tetragonal BaIrPdAs2 [I4/mmm, tetragonal]
functional: r2SCAN
density: 8.86 g/cm³
energy above competing phases: 18 meV/atom
cohesive energy: 4.59 eV/atom
states at Fermi level: 0.60 per eV per atom

orthorhombic TlSbO3 [Pbcm, orthorhombic]
functional: r2SCAN+rVV10
volume: 16.8 Å³ per atom
measured: TlSbO3 (P6322): volume = 17.40 Å³/atom (diffraction)

L12-ordered NiPt3, double counting: fixed, kelvin: 600
functional: PBEsol+DMFT at 600 K with a fixed double counting, paramagnetic
paramagnet's gap by DMFT: 0.0 eV
mass enhancement by DMFT: 1.7
electronic heat capacity coefficient γ by DMFT, per formula unit: 28.3 mJ/(mol K²)
paramagnet's largest lasting local moment along one axis by DMFT: 0.5 μB
largest instantaneous local moment along one axis by DMFT: 1.08 μB

orthorhombic RbInSn2 [P2_12_12_1, orthorhombic]
functional: HSE06
theoretical band gap: 0.62 eV

B2 ScRu [Pm-3m]
functional: r2SCAN
density: 7.45 g/cm³
cohesive energy: 5.72 eV/atom
states at Fermi level: 0.76 per eV per atom
measured: density = 7.4 g/cm³ (B2)

orthorhombic CaPt [Cmcm, orthorhombic]
functional: PBE
net magnetic moment: 0.00 μB per atom

tetragonal Lu2Pd4ZnIn [P4/mmm, tetragonal]
functional: PBE
density: 10.84 g/cm³
energy above competing phases: 18 meV/atom
cohesive energy: 4.10 eV/atom
states at Fermi level: 0.53 per eV per atom

K3LiNiCl6 [R-3m]
functional: r2SCAN+U+rVV10
largest atomic moment: 1.68 μB
magnetisation: 0.00 T
lead of parallel spins over the best other order: -2 meV per magnetic atom

α-HfNBr
functional: r2SCAN+rVV10
shear modulus: 33 GPa
Young's modulus: 79 GPa

orthorhombic Sr3Bi2Mn2O9 [Imm2, orthorhombic]
functional: r2SCAN
volume: 14.7 Å³ per atom

triclinic U3O8(OH)2 [P-1, triclinic]
functional: r2SCAN
formation energy: -2.80 eV per atom

cubic NaScS2 [Fd-3m, cubic]
functional: HSE06
theoretical band gap: 2.58 eV

Cs2BaEuI6 [R3]
functional: PBE
density: 3.74 g/cm³
energy above competing phases: 8 meV/atom
cohesive energy: 2.98 eV/atom

hexagonal NaRh3B2 [P6/mmm, hexagonal]
functional: r2SCAN
formation energy: -0.40 eV per atom

monoclinic Lu2MnFeO6 [P2_1/c, monoclinic]
functional: r2SCAN
density: 8.49 g/cm³
cohesive energy: 6.24 eV/atom

monoclinic AgCd3SeI5 [Cm, monoclinic]
functional: HSE06
theoretical band gap: 2.34 eV